Crystal; Symmetry; Case; Method; Mean lattice thermal conductivity at 300 K by the Boltzmann equation in a learned potential [W/(m K)]; Lattice thermal conductivity in its best direction at 300 K by the Boltzmann equation in a learned potential [W/(m K)]; Lattice thermal conductivity in its worst direction at 300 K by the Boltzmann equation in a learned potential [W/(m K)]; Ratio of the best direction's lattice thermal conductivity to the worst's at 300 K by the Boltzmann equation in a learned potential; Mean lattice thermal conductivity with one isotope of each element at 300 K by the Boltzmann equation in a learned potential [W/(m K)]; Mean width of the phonons, as a share of their frequency, at 300 K by the Boltzmann equation in a learned potential [%]; experiment
zinc gallium oxide; Fd-3m, cubic; temperature: 300; Boltzmann equation in PET-MAD, on a structure that the potential relaxed and DFT didn't; 21.18; 21.18; 21.18; 1.00; 21.54; 1.60; thermal conductivity = 22.1 W/(m K) (single crystal, 295 K, laser flash diffusivity)
lithium metaarsenate; C2/c, monoclinic; temperature: 300; Boltzmann equation in PET-OMat, on a structure that the potential relaxed and DFT didn't; 4.08; 6.13; 2.97; 2.07; 4.09; 2.91; -